Calculated properties

With r2SCAN meta-GGA, we obtain for AlZrAu$_2$(011) surface [Pmmn, orthorhombic] a WF of 4.65 eV.
With r2SCAN+rVV10, we obtain for BiAcSe(114) surface [I4/mmm, tetragonal] a WF of 3.26 eV.
Calculations on Pt$_4$Mn(010) surface [Cmmm, orthorhombic] with r2SCAN meta-GGA yield a WF of 5.41 eV.
With r2SCAN meta-GGA, we obtain for the (20-1) surface of Cr3Te4 [C2/m] a WF of 4.75 eV. Experimentally, Cr3Te4 (C2/m) has a work function of 5.49 eV (film, 7 nm, synchrotron photoemission).
With r2SCAN meta-GGA, we obtain for MoThC$_2$(112) surface [Pnma, orthorhombic] a WF of 3.54 eV.
With r2SCAN+rVV10, we obtain for the (01-12) surface of NiAgBi2 [P-3m1] (no spin) a WF of 4.35 eV.
With r2SCAN meta-GGA, we obtain for Ga$_2$Fe$_5$Si(112) surface [I4/mmm, tetragonal] a WF of 4.29 eV.
Calculations on Al$_4$GaFe$_5$(110) surface [P4/mmm, tetragonal] with r2SCAN meta-GGA yield a WF of 4.52 eV.
With r2SCAN meta-GGA, we obtain for AlMn$_3$Sc$_2$(20$\bar{1}$) surface [C2, monoclinic] a WF of 3.04 eV.
With r2SCAN meta-GGA, we obtain for VAg$_6$F$_{12}$(0001) surface [R$\bar{3}$, rhombohedral] a WF of 6.34 eV.
Calculations on Ta$_2$BC(111) surface [Cmcm, orthorhombic] with r2SCAN meta-GGA yield a WF of 3.99 eV.
Calculations on Ga$_2$MgLi$_6$(10$\bar{1}$0) surface [R$\bar{3}$m, rhombohedral] with r2SCAN meta-GGA yield a WF of 3.39 eV.
With r2SCAN meta-GGA, we obtain for Fe$_{13}$Ge$_2$(012) surface [P$\bar{1}$, triclinic] a WF of 4.34 eV.
Calculations on the (118) surface of Pt7InSi2 [I4/mmm] with r2SCAN meta-GGA yield a WF of 5.13 eV.
Calculations on Heusler InTiNi$_2$(311) surface (spin polarisation off) with r2SCAN meta-GGA yield a WF of 4.11 eV.
Calculations on RhFe$_3$(210) surface [P4/mmm, tetragonal] with r2SCAN meta-GGA yield a WF of 4.12 eV.
Calculations on Ga$_2$BaLi$_2$Ge$_2$(10$\bar{1}$4) surface [R$\bar{3}$m, rhombohedral] with r2SCAN meta-GGA yield a WF of 3.02 eV.
With r2SCAN meta-GGA, we obtain for Al$_3$Zr$_2$(010) surface [Fdd2, orthorhombic] a WF of 3.84 eV.
Calculations on the (101) surface of TaCoSi [Pnma] (no spin) with r2SCAN meta-GGA yield a WF of 4.24 eV.
Calculations on Ir$_3$Si$_2$(11$\bar{2}$4) surface [P$\bar{6}$m2, hexagonal] with r2SCAN meta-GGA yield a WF of 4.88 eV.
Calculations on the (331) surface of Zr2ReIn [Fm-3m] with r2SCAN meta-GGA yield a WF of 4.00 eV.
Calculations on CoV$_8$(11$\bar{2}$0) surface [R$\bar{3}$, rhombohedral] with r2SCAN meta-GGA yield a WF of 3.96 eV.
Calculations on CaAsP$_2$(1$\bar{1}$0) surface [P$\bar{1}$, triclinic] with r2SCAN meta-GGA yield a WF of 4.94 eV.
With r2SCAN meta-GGA, we obtain for IrLa$_2$Ge$_3$(20$\bar{2}$1) surface [P6/mmm, hexagonal] a WF of 3.50 eV.
Calculations on Ti$_6$O(0001) surface [P$\bar{3}$1c, trigonal] with r2SCAN meta-GGA yield a WF of 4.29 eV.
With r2SCAN meta-GGA, we obtain for the (131) surface of V5Co [Cmmm] a WF of 4.54 eV.
Calculations on BePt$_2$Fe(001) surface [I4/mmm, tetragonal] with r2SCAN meta-GGA yield a WF of 3.71 eV.
With r2SCAN+rVV10, we obtain for Bi$_{10}$Se$_3$(0001) surface [R$\bar{3}$m, rhombohedral] a WF of 4.16 eV.
With GGA-PBEsol, we obtain for the (21-30) surface of LaVGe3 [P63/mmc] a WF of 4.21 eV.
With GGA-PBEsol, we obtain for the (100) surface of Fe7Al12 [P-1] a WF of 4.22 eV.
Calculations on Pd$_5$Fe(100) surface [Cmmm, orthorhombic] with r2SCAN meta-GGA yield a WF of 4.81 eV.
With r2SCAN meta-GGA, we obtain for the (331) surface of PaO2 [Fm-3m] a WF of 2.26 eV.